Hf3GeO8 (P4/mmm, No. 123) / PBEsol0 (remark: doubtful: the step to a band edge, which was taken from another method's bands, may not hold here) / calculated band gap: 1.86 eV
GaBAsSb (Pmm2, No. 25) / r2SCAN meta-GGA / DOS within ~0.2 eV of EF: 0.028 states/eV per atom
B2 NiAl (Pm-3m) / GGA-PBE / atomic volume: 12.1 Å^3/atom; vs experimental value: volume = 11.96 Å³/atom (diffraction)
fergusonite YTaO4 (C2/c, No. 15) / SevenNet-l3i5+D3(BJ) (machine-learned potential) / atomic volume: 12.4 Å^3/atom; vs experimental value: YTaO4 (P2/c): volume = 12.25 Å³/atom (diffraction)
Li2S (Fm-3m, No. 225), using the Li2Se cell parameters / PET-MAD-S 1.6 (machine-learned potential) (remark: without LO-TO splitting) / maximum zone-center phonon frequency (no LO-TO splitting): 305 cm^-1; vs experimental value: unstrained Li2S (Fm-3m): highest zone-centre phonon = 373 cm⁻¹ (powder, Raman spectroscopy)
Ga2AlP2As (P3m1, No. 156), +2% [1-100] uniaxial strain / GGA-PBEsol / strain energy: 3.183 meV atom⁻¹ / uniaxial stress (tension positive): 2.472 GPa
Na3GdI6 (C2, No. 5) / PBE+U / unit cell dimension a: 8.019 Å / b: 13.67 Å / lattice constant c: 8.049 Å / conventional unit cell angle β: 109.6 degrees
SrPbTi2O6 (P4/mmm, No. 123), at 9 GPa / r2SCAN meta-GGA / hole effective mass mh* harmonically averaged over directions: 0.841 m_0